Task: estimate the DFT-HSE06 result for NbTaAu2Ag4S8 in P-4m2 (ε_biax = -3% in the (001) plane).
Answer: computed minimum direct band gap 2.524 eV, E(ε) − E(0) 9.324 meV/atom and average of the two in-plane principal stresses (tension taken as positive) -1.881 GPa

Q: What does DFT-r2SCAN give for Nb4TiTaSi4 in P4/m (ε_biax = +1% in the (001) plane)?
A: The atomic volume is 16 Å3/atom.

Q: What does DFT-HSE06 give for Au3Ta2 in P4/nmm?
A: The ΔE_f is 0.0 eV atom⁻¹.

Task: estimate the DFT-HSE06 result for Pb2MgSnTe4 in R3m (+1% biaxial strain in the (11-20) plane).
Answer: computed minimum direct band gap 1.005 eV, E(ε) − E(0) 1.297 meV/atom and average of the two in-plane principal stresses (tension taken as positive) 0.565 GPa

Q: What does PET-OMAD-S (machine-learned potential) give for AgPS in Pnma (ε_biax = +2.4% in the (001) plane)?
A: The atomic volume is 20 Å3/atom.

Task: estimate the DFT-r2SCAN result for CuRh2Zr in P4/mmm.
Answer: lowest optical phonon frequency at Γ (imaginary shown as negative) 140.5 1/cm

Q: What does DFT-HSE06 give for AgCoBa2C in P4/mmm (under an applied pressure of 3 GPa)?
A: The lowest optical phonon frequency at Γ (imaginary shown as negative) is 21.94 1/cm.

Q: What does PET-MAD-S 1.6 (machine-learned potential) give for Nb2CN in Pmmn?
A: The atomic volume is 11 Å3/atom.

Task: estimate the DFT-PBEsol result for AgAuMg2 in Fm-3m (starting from the Fm-3m structure).
Answer: electronic DOS in a window of about ±0.2 eV centered on the Fermi energy 0.269 states/eV per atom, Fermi-surface average of v_F 12.78 10⁵ m/s, ħω_p (directional average) 8.237 eV and direction-averaged ρλ 9.479 10⁻¹⁶ Ω m²

Q: What does MACE-MPA-0 (machine-learned potential) give for GaInSe3 in Cc?
A: The bulk modulus B is 25 GPa.

Q: What does DFT-PBEsol give for Al2Na2P2S in C2/m?
A: The θ_D from the mean sound velocity is 380.2 K.

Q: What does HSE12s+SOC give for TaAl in P4/nmm (on the lattice of WAl)?
A: The electronic DOS in a window of about ±0.2 eV centered on the Fermi energy is 0.577 states/eV per atom and the Fermi-surface average of v_F is 5.190 10⁵ m/s.

As measured, unstrained In2Au (Fm-3m) has a band gap of 0 eV (a metal, no gap).
Task: estimate the revTPSS result for blue gold (In2Au) ([110] axis strained uniaxially by +1.5%).
Answer: computed electronic band gap 0.0 eV

Q: What does DFT-r2SCAN give for Ag2In2Se3S in Pm (+1% uniaxial strain along [010])?
A: The atomic volume is 28 Å3/atom.

Task: estimate the optB88-vdW result for PtFrF6 in R-3m (remark: doubtful: it includes the strain energy of another functional's geometry).
Answer: ΔE_f -1.9 eV atom⁻¹

Task: estimate the DFT-PBEsol result for ZrHfCS in P63mc.
Answer: ΔE_f -1.5 eV atom⁻¹

Task: estimate the optB88-vdW result for Li4Cs4Te3Se in I4mm.
Answer: computed minimum direct band gap 2.269 eV

Q: What does DFT-PBEsol give for zinc-blende Si0.5Ge0.5?
A: The atomic volume is 21 Å3/atom.

Experiment gives NaO3 (Imm2) a volume of 13.33 Å³/atom (diffraction).
Task: estimate the DFT-HSE06 result for NaO3 in P21 (remark: doubtful: it relaxed to a cell whose proportions differ from the given one's by over 8%).
Answer: atomic volume 14 Å3/atom

In the lab, unstrained SnSe2 (CdI2 type (C6), P-3m1) shows a smallest direct gap of 1.62 eV (direct transition, optical absorption).
Q: What does evGW0@r2SCAN give for 1T-SnSe2 in P-3m1 (ε_biax = -1.5% in the (0001) plane)?
A: The computed minimum direct band gap is 2.001 eV.

Q: What does MS0 give for LiCu3SSe in P3m1?
A: The effective mass of electrons is 0.24 m_0.

Task: estimate the DFT-PBEsol result for MoZrN in P4/nmm ([110] axis strained uniaxially by -0.5%).
Answer: atomic volume 13 Å3/atom

Task: estimate the DFT-HSE06 result for SnMoScN in P63mc (remark: doubtful: it includes the strain energy of another functional's geometry).
Answer: ΔE_f -0.7 eV atom⁻¹

Q: What does MS-B86bl give for In2SnBi2 in C2/m (remark: doubtful)?
A: The electronic DOS in a window of about ±0.2 eV centered on the Fermi energy is 0.451 states/eV per atom.

Task: estimate the PET-OMAD-S (machine-learned potential) result for Ga2TiMg in P4/mmm ([001] axis strained uniaxially by +1.6%).
Answer: lowest optical phonon frequency at Γ (imaginary shown as negative) 143.9 1/cm

Q: What does DFT-PBEsol give for Sn3P4 in P-43m (remark: doubtful)?
A: The average κ_L at 300 K is 10.17 W/m-K and the Tr(κ_L)/3 at 300 K with zero isotopic mass variance is 11.09 W/m-K.

Q: What does PET-OMat-S (machine-learned potential) give for Tl4HgCd3Cl4 in I-42m (ε_biax = +1.2% in the (001) plane) (remark: without LO-TO splitting)?
A: The highest Γ-point phonon frequency is 102 1/cm.

In experiments on AlSb (F-43m) at ambient pressure, the highest zone-centre phonon is 319 cm⁻¹ (infrared reststrahlen reflectivity).
Q: What does DFT-r2SCAN give for cubic AlSb (under an applied pressure of 3 GPa) (remark: without LO-TO splitting)?
A: The highest Γ-point phonon frequency is 333 1/cm.

Q: What does r2SCAN-L give for Al2ZnPtCa in I4mm?
A: The computed electronic band gap is 0.0 eV.

Q: What does DFT-HSE06 give for TiWGe in I4mm?
A: The lowest optical phonon frequency at Γ (imaginary shown as negative) is 177.4 1/cm.

Task: estimate the DFT-PBEsol result for GaTa2C in R3m.
Answer: lowest optical phonon frequency at Γ (imaginary shown as negative) 110.7 1/cm, ρ_ph(300 K) in the ab plane 11.69 μΩ cm, phonon contribution to the c-axis resistivity at 300 K 62.37 μΩ cm, λ_ep 0.385 and electron MFP at 300 K 8.545 nm

Task: estimate the r2SCAN+D3(BJ) result for C5N4 in R3c (under an applied pressure of 0.5 GPa).
Answer: lowest optical phonon frequency at Γ (imaginary shown as negative) 59.69 1/cm